DFT results

compound; symmetry; method; remark; largest atomic moment [μB]; magnetisation [T]; lead of parallel spins over the best other order [meV per magnetic atom]; experimental value
Co2GeO4; Imma; r²SCAN+U; the magnetic order is undecided; 2.59; 0.99; 0.0; Co2GeO4 (spinel, slightly tetragonal below the Neel temperature, Fd-3m): ordered moment 3 μB (for Co)